First-principles data

compound; symmetry; case; theory; remark; result; expt.
zinc-blende SiGe; F-43m; (110) surface, 13.9 Å film, hydrogen-capped; LDA; -; VBM depth below vacuum 4.53 eV; -
Al2GaInSb4; P1; Zn_Al defect (site 2 of 2), 1 in 8; GGA-PBE; -; "lattice parameter a 4.445 Å; b-axis length 7.734 Å; lattice parameter c 7.747 Å; doped-site bond distance d_avg, averaged over the 4 nearest neighbours 2.669 Å; ΔV_atom/V_atom -0.463 %"; -
S3Sc4Se3; -; neutral V_S defect (3-fold site) in a sheet, 20-atom cell; GGA-PBE; doubtful: the moment doesn't fit the electron count, so bands are partly filled on this k-mesh; "computed widest DOS gap near the Fermi level EF 1.030 eV; computed energy gap between occupied and unoccupied states 0.000 eV"; -
CaSO4; F-43m; (110) surface, 12.0 Å film; PBE+D4; -; VBM depth below vacuum 7.31 eV; -
2H graphite (C); -; two-dimensional crystal, 1 layer; rev-vdW-DF2; "doubtful: differences from other cells or methods may come from unequal k-meshes, smearings or other settings; without LO-TO splitting"; highest Γ-point phonon frequency 1564 1/cm; -
CdRh2Sn; Fm-3m; (110) slab, 9.0 Å film; GGA-PBEsol; -; computed band gap 0.00 eV; -
Cd2MgZnTe4; I-4; Cu substituting for Cd (site 2 of 2), 1 in 8; GGA-PBE; doubtful; "total spin moment per cell 0.247 Bohr magnetons; max. atomic spin moment ms 0.063 Bohr magnetons"; -
GaO3Sc; C2/m; (100) slab, 19.0 Å film; GGA-PBE; -; "⟨dNN⟩ 1.906 Å; film thickness measured between the outermost atomic centers 16.86 Å; min. internuclear distance 1.842 Å"; -
GeN2Zn; R3m; under -0.8% of biaxial strain in the (0001) plane (on the ordered crystal's own axes); PBE0; -; "computed widest DOS gap near the Fermi level EF 1.257 eV; computed energy gap between occupied and unoccupied states 1.257 eV"; unstrained GeN2Zn (Pna21): band gap = 3.2 eV
C2Ge5Si; P3m1; (11-20) slab, 3.6 Å film; GGA-PBEsol; -; computed direct band gap 0.463 eV; -
CrPSe4; C2/m; two-dimensional crystal, 1 layer; HSE; -; magnetization M 0.50 Bohr magnetons per atom; -
TaNbVN3; P3m1; Hf substituting for Ta, 1 in 4; revTPSS; doubtful; density of states within about 0.4 eV of the Fermi energy 0.225 states/eV per atom; -
wurtzite HgTe; -; (10-10) slab, 8.0 Å film; r2SCAN+D4; doubtful: it includes the strain energy of another functional's geometry; surface energy γ 0.19 J/m^2; -
wurtzite AlAs; P63mc; (10-10) surface, 6.9 Å film; LDA; -; VBM depth below vacuum 5.58 eV; AlAs (F-43m): ionisation energy = 6 eV
Al2NP; R3m; -; MACE-MPA-0 (machine-learned potential); -; bulk modulus 113 GPa; -
WMoO4; P-6m2; neutral O vacancy (next to 3 Mo), 24-atom cell; PBE+D3(BJ); -; computed energy gap between occupied and unoccupied states 0.128 eV; -
Ge2Nb; I4/mmm; (001) slab, 8.5 Å film; GGA-PBEsol; -; surface energy γ 1.42 J/m^2; -
wurtzite AlP; -; (11-20) slab, 5.8 Å film; r²SCAN; -; electron affinity χ 4.34 eV; -
Bi2Te3; R-3m; two-dimensional crystal, 2 layers; PBE+D3(BJ); -; electron affinity χ 4.45 eV; Bi2Te3 (R-3m): electron affinity = 5.2 eV
HfS2Sn3Te6; -; two-dimensional crystal; PET-MAD-S 1.6 (machine-learned potential); -; mixing energy relative to isostructural HfSn3S8 and HfSn3Te8 sheets 3.077 meV atom⁻¹; -
ScZn12; C2/m; neutral V_Zn defect (14-fold site), 26-atom cell; r²SCAN; -; density of states within about 0.4 eV of the Fermi energy 0.276 states/eV per atom; -
zinc-blende FeN; -; (110) slab, 8.9 Å film; GGA-PBEsol; doubtful; computed band gap 0.00 eV; -
InGa3As2P2; Pm; neutral Ga-on-In antisite (next to 4 As), 32-atom cell; HSE; -; "computed widest DOS gap near the Fermi level EF 1.482 eV; computed energy gap between occupied and unoccupied states 1.482 eV"; -
MgO2Zn; Cm; (010) slab, 6.5 Å film; HSE06@PBE; -; VBM depth below vacuum 7.10 eV; -
PtSeTe; P3m1; neutral Te_Pt defect, 27-atom cell; GGA-PBEsol; -; density of states within about 0.4 eV of the Fermi energy 0.361 states/eV per atom; -
Sn3GeO8; Pmmm; N substituting for O (site 4 of 4), 1 in 16; LDA; -; "total spin moment per cell 1 Bohr magnetons; max. atomic spin moment ms 0.294 Bohr magnetons"; -
InN; -; slab model of the (110) surface, about 11 Å thick; HSE06@PBE; -; computed band gap 0.88 eV; -
Cd5Se4Te; I-4m2; (100) slab, 4.5 Å film; PET-OMAD-S+D3(BJ) (machine-learned potential); -; surface energy γ 0.48 J/m^2; -
alpha-PbO; P4/nmm; -; LDA; -; volume per atom 18.8 Å^3/atom; volume = 19.84 Å³/atom (diffraction)
PtHgPb4; I422; (100) surface, 11.3 Å film; GGA-PBE; -; surface energy γ 0.31 J/m^2; -
Mg3P2; P-3m1; neutral Mg vacancy (6-fold site), 30-atom cell, Mg-rich; MS2; doubtful: it includes the strain energy of another functional's geometry; defect formation energy 3.62 eV; -
AlGa2N3; I-4m2; -; PBE0; -; computed band gap 4.49 eV; AlGa2N3 (alloy, P63mc): band gap = 4.09 eV (film, photoluminescence peak)